{"compound": "BaAs2O4", "space_group": "R-3m, rhombohedral", "method": "DD-r2SCANH", "calculated direct gap Eg,dir [eV]": 4.389}
{"compound": "TlI-type SnS", "system": "+2% isotropic strain within the (001) plane", "measured": "unstrained SnS (orthorhombic puckered-layer (Pmcn), Pnma): smallest direct gap 1.28 eV (300 K, polarized reflection/transmission)", "method": "HSE12s", "calculated direct gap Eg,dir [eV]": 1.204}
{"compound": "Rb3SbTe4", "space_group": "I-43m, cubic", "method": "DSH", "calculated direct gap Eg,dir [eV]": 2.021}
{"compound": "downeyite (SeO2)", "method": "DD-RSH-CAM", "calculated direct gap Eg,dir [eV]": 6.683, "median photon energy of the optical transitions [eV]": 10.17}
{"compound": "Cs2HI", "space_group": "P4/mbm", "system": "+0.5% biaxial strain in the (001) plane", "method": "MS2", "calculated direct gap Eg,dir [eV]": 3.479}
{"compound": "SbInO3", "space_group": "Pnma, orthorhombic", "system": "applied [010]–[001] shear of +3.6%", "method": "DSH", "calculated direct gap Eg,dir [eV]": 3.530}
{"compound": "KAgC2N2", "space_group": "R-3m, rhombohedral", "system": "under uniaxial strain of -3% in the [1-100] direction", "method": "HSE06 hybrid DFT", "calculated direct gap Eg,dir [eV]": 4.692}
{"compound": "Sn4Cd2S3Te3", "space_group": "P2/m, monoclinic", "method": "B3PW91", "remark": "doubtful", "calculated direct gap Eg,dir [eV]": 0.542}
{"compound": "CS14", "space_group": "R-3m, rhombohedral", "system": "P = 0.5 GPa", "method": "DFT-LDA", "calculated direct gap Eg,dir [eV]": 2.503}
{"compound": "Zr2Se5S", "space_group": "Pm, monoclinic", "method": "HSE06+D3(BJ)", "calculated direct gap Eg,dir [eV]": 1.411}
{"compound": "Sr2SH2", "space_group": "P-3m1, trigonal", "system": "applied [1-100]–[0001] shear of +4.5%", "method": "sX-LDA", "calculated direct gap Eg,dir [eV]": 3.448, "median photon energy of the optical transitions [eV]": 7.213}
{"compound": "K2PbCl4", "space_group": "C2/m", "system": "+0.8% biaxial strain in the (001) plane", "method": "HSE06 hybrid DFT", "calculated direct gap Eg,dir [eV]": 4.448, "E(ε) − E(0) [meV per atom]": 0.091, "average in-plane stress (tensile positive) [GPa]": 0.213}